Simulation summary

## hexagonal TiCo₆Ge₆ (space group P6/mmm), +1% biaxial strain in the (11-20) plane
PBE results
density of states within about 0.4 eV of the Fermi level: 0.883 states/eV per atom
energy relative to the unstrained cell: 3.234 meV/atom
mean in-plane stress, positive in tension: 3.437 GPa

## CoFe (space group Imma)
PBEsol results
net moment: 2.08 μB/atom
measured: CoFe (CsCl type (B2), Pm-3m): saturation moment per atom = 2.35 μB (atomically ordered)

## MoRu9 (space group P-6m2), -0.5% biaxial strain in the (0001) plane
PBEsol results
density of states within about 0.2 eV of the Fermi level: 0.839 states/eV per atom
energy relative to the unstrained cell: 1.562 meV/atom
mean in-plane stress, positive in tension: -3.578 GPa

## NbNiSi (space group F-43m)
LDA results
energy of formation: -0.44 eV/atom

## monoclinic Si₃Ge₃N₈ (space group Pm), -1.2% biaxial strain in the (001) plane
PBE results
volume: 11.4 Å³/atom

## tetragonal Mn₆IrNiN₂ (space group P4/mmm)
PBE results
lowest optical phonon at the zone centre (negative if imaginary): -87.44 cm⁻¹

## tetragonal Cs₃K₂Cl₅ (space group P4/mmm)
PBE results
remark: doubtful
hole mass (harmonic mean over directions): 1.848 m_e

## monoclinic CdGeI₄ (space group Pm), -2.25% uniaxial strain along [010]
PET-MAD-S 1.6+D3(BJ) (machine-learned potential) results
energy relative to the unstrained cell: 2.211 meV/atom
uniaxial stress, positive in tension: -0.900 GPa

## GaBNSb (space group R3m)
rev-vdW-DF2 results
energy of formation: 0.04 eV/atom

## rhombohedral MgGeN₂ (magnesium germanium nitride) (space group R3̄m)
HSEsol results
calculated smallest direct gap: 3.875 eV
measured: MgGeN2 (Pna21): band gap = 4.28 eV (film, optical transmittance)

## rhombohedral HgZnSTe (space group R3m)
PET-OMat-S (machine-learned potential) results
elastic constant C44: 16.12 GPa

## cubic HfNiSi (space group F4̄3m), +1.5% biaxial strain in the (001) plane
r²SCAN results
hole mass (harmonic mean over directions): 0.551 m_e

## LiBS2 (space group R3m), at 8 GPa
PW91 results
volume: 13.8 Å³/atom

## 3R-tungsten(IV) sulfide (space group R3m), -1.2% biaxial strain in the (0001) plane
PBE+D3(BJ) results
lattice constant a: 3.119 Å
lattice constant c: 18.22 Å
density: 8.048 g/cm³
mean distance to the nearest neighbour: 2.400 Å
shortest distance from W to its first shell of neighbours: 2.400 Å
longest distance from W to its first shell of neighbours: 2.401 Å
measured: unstrained WS2 (3R, R3m): a = 3.162, c = 18.5 Å, density = 7.73 g/cm³

## cubic V₃Al₂B (space group P4₁32)
PBE results
largest spin moment on one atom: 0.000 μB

## orthorhombic WTiO₄ (space group Cmmm)
PBE results
remark: without LO-TO splitting
top optical phonon: 661 cm-1

## bcc Fe (space group Im-3m)
PBE results
volume: 11.3 Å³/atom
measured: volume = 11.78 Å³/atom (298 K, diffraction)

## tetragonal InGaS₂ (space group P4/mmm)
RPBE results
remark: without LO-TO splitting
top optical phonon: 222 cm-1

## monoclinic Pd₃HgCd₃Sn (space group Pm), +1% biaxial strain in the (100) plane
PBE results
volume: 19.4 Å³/atom

## Cu2Cd3P10 (space group R3m), +1% uniaxial strain along [1-100]
WC results
hole mass (harmonic mean over directions): 0.305 m_e

## TaSnTe₄, atomically thin sheet
PBE results
work function: 4.95 eV

## MgCd4ZnTe6 (space group Cm), +0.5% biaxial strain in the (001) plane
r²SCAN results
hole mass (harmonic mean over directions): 0.256 m_e

## tetragonal Sr₂ZrTiO₆ (space group P4/mmm), P4/mmm order with 33% unlike pairs
PBEsol results
energy relative to the Fm-3m order: 22.57 meV/atom

## Cs6ZnSnS6 (space group Cm)
r²SCAN results
remark: doubtful: it includes the strain energy of another functional's geometry
energy of formation: -1.24 eV/atom